Simulation summary

KLuMo2O8 (P-3m1) / r2SCAN / cell volume per atom 18.3 Å^3/atom; vs expt.: KLuMo2O8 (Pbcn): volume 14.95 Å³/atom (100 K, diffraction)
Cr₃O₂F₄ (P4₂/mnm, tetragonal) / PBE / maximum local moment m_max 2.78 μ_B / Js 0.44 T / magnitude of the spin polarisation P at the Fermi energy 63 % / energy change from FM to the most stable non-FM ordering -22 meV per magnetic atom